AlGaTe2, ultrathin sheet by PBEsol -> IP 4.97 eV
boron phosphide, (110) thin film, about 8 Å thick by HSE06@PBE -> calculated minimum direct energy gap 1.928 eV
GaAl2N3 (space group Cm), Zn on the Ga site (site 2 of 2), 1 in 6 by PBE (remark: doubtful: the moment doesn't fit the electron count, so bands are partly filled on this k-mesh) -> net magnetic moment of the simulation cell (spin only) 0.870 μ_B, highest spin magnetic moment among all atomic sites 0.118 μ_B
TaP4 (space group C2/c), neutral P vacancy (next to 2 P and 2 Ta), 30-atom cell, Ta-rich by SevenNet-0 (machine-learned potential) -> formation energy 1.45 eV
HfTiZr2O8 (space group C222), neutral O vacancy defect (next to 1 Ti and 2 Zr), 36-atom cell by r2SCAN -> average outward movement of the atoms coordinating the defect site -0.018 Å, max. displacement of host atoms 0.101 Å
VNiSi (space group F-43m) by PET-OMat-S (machine-learned potential) -> heat of formation -0.36 eV atom⁻¹
Mo6SnS8 (space group R-3), Cl substituting for S (3-fold site), 1 in 16 by PBEsol (remark: doubtful) -> near-Fermi-level density of states (DOS, window half-width ≈ 0.4 eV) 0.412 states/eV per atom
SnSi3O8 (space group Cmmm), neutral O vacancy defect (next to 3 Si), 24-atom cell, from the pure elements by r2SCAN (remark: doubtful: it includes the strain energy of another functional's geometry) -> formation energy 6.71 eV
LaYScTl9 (space group P3m1) by LDA -> near-Fermi-level density of states (DOS, window half-width ≈ 0.4 eV) 0.524 states/eV per atom
HfZrN2 (space group P3m1), Ti substituting for Zr (site 3 of 3), 16.7% Ti by WC -> near-Fermi-level density of states (DOS, window half-width ≈ 0.4 eV) 0.339 states/eV per atom
chalcopyrite silver thiogallate by PBE -> cell volume per atom 22.3 A^3/atom; vs expt.: volume = 21.30 Å³/atom (diffraction)
BiSbSe2Te (space group R3m), sheet, 2 layers by PBEsol -> calculated band-gap energy 0.32 eV; vs expt.: bulk BiSbSe2Te (phase not stated): band gap = 0.3 eV (single crystal, approximate, bulk gap of topological insulator)